Calculated properties

Crystal  Symmetry  Case  Method  Remark  Result  observed
LiGaI4  No. 14  -  HSE06+D3  -  volume 34 Å³/atom  -
CeGd2As3  No. 164  -  r2SCAN  the magnetic order is undecided  net magnetic moment 0.0 μB/atom  -
NaAg3TiS4  No. 215  -  r2SCANh  -  formation energy -0.9 eV/atom  -
YWN3  No. 40  -  r2SCAN  -  density 8.68 g/cm³; energy above competing phases 39 meV/atom; cohesive energy 6.46 eV/atom  -
Ba3As2S8  P-3m1  -  r2SCAN+rVV10  -  formation energy -1.3 eV/atom  -
CsTaO2F2  P4/mmm  -  r2SCAN+rVV10  -  net magnetic moment 0.0 μB/atom  -
NaPtIn2  No. 63  -  r2SCAN  -  volume 22 Å³/atom  -
perovskite CaMnO3  No. 62  -  HSE06  -  narrowing of the HSE06 gap on aligning the spins 0.75 eV; HSE06 gap with parallel spins 1.80 eV  -
tetragonal CrB  -  -  PBE  -  bulk modulus 303 GPa  CrB (Cmcm): bulk modulus 269 GPa (powder, X-ray diffraction under hydrostatic compression)
MnTi2O4F3  No. 47  -  r2SCAN+rVV10  -  net magnetic moment 0.4 μB/atom  -
Li2Ba2LaN3  No. 156  -  rev-vdW-DF2  -  volume 20 Å³/atom  -
PtCdPb  No. 62  -  r2SCAN  -  volume 22 Å³/atom  -
HfVF8  No. 65  -  r2SCAN+rVV10  -  formation energy -3.6 eV/atom  -
MnPt2Cu  No. 123  -  r2SCAN  -  density 15.02 g/cm³; energy above competing phases 22 meV/atom; cohesive energy 5.09 eV/atom; states at Fermi level 0.37 per eV per atom  -
Zr2AgIn  No. 139  -  optB86b-vdW  -  density 8.20 g/cm³; energy above competing phases 36 meV/atom; states at Fermi level 1.08 per eV per atom  -
InIr3S5  No. 31  -  HSE06  -  computed least direct gap 0.75 eV  -
CuCdPS4  I-4  -  r2SCAN  -  density 3.63 g/cm³; energy above competing phases -3 meV/atom; cohesive energy 3.36 eV/atom  -
ZnBe2N2  No. 38  -  an optimally tuned hybrid (PBE-based)  -  tuned share of exact exchange at short range 24.8 %; spread of the Wannier function that it's tuned on 1.30 Å²  -
CsCoFeO4  No. 82  -  r2SCAN  -  largest atomic moment 3.23 μB; lead of parallel spins over the best other order -684 meV per magnetic atom  -
Cr2VO7  No. 1  -  r2SCAN+U  -  net magnetic moment 0.0 μB/atom  -
SrRhSn2  Cmcm  -  PBE  -  density 7.13 g/cm³; energy above competing phases -42 meV/atom; cohesive energy 4.05 eV/atom; states at Fermi level 0.47 per eV per atom  -
ScOs4B4  F-43m  no spin  PBE  -  density 12.99 g/cm³; cohesive energy 6.96 eV/atom; states at Fermi level 0.56 per eV per atom  -
Eu2MgSi2  No. 127  -  r2SCAN  -  volume 24 Å³/atom  -
RbCr5Se8  P2/m  -  r2SCAN  -  volume 24 Å³/atom  -
Tb3HO4  No. 187  -  HSE06  4f levels left out  computed band gap 4.8 eV  -
Ag3NdTe3  No. 148  nonmagnetic calculation  PBE  -  density 6.98 g/cm³  -
PbMg2Se3  No. 164  -  r2SCAN+rVV10  -  computed band gap 1.4 eV  -
MnNbAsO2  No. 40  transition: Néel  PBE+U linear response  -  Curie-Weiss temperature by linear response -1492 K; magnon bandwidth by linear response 120 meV; magnon speed by linear response 35.0 km/s  -
Sr2CuO3  No. 71  -  PBE  -  volume 15 Å³/atom  volume 14.54 Å³/atom (diffraction)
HfOsAs  No. 62  -  r2SCAN  -  volume 16 Å³/atom  -
CaTiMoO5  Pmn21  -  r2SCAN  -  volume 13 Å³/atom  -
CsAgHgO2  No. 15  nonmagnetic calculation  r2SCAN+rVV10  -  bulk modulus 33 GPa  -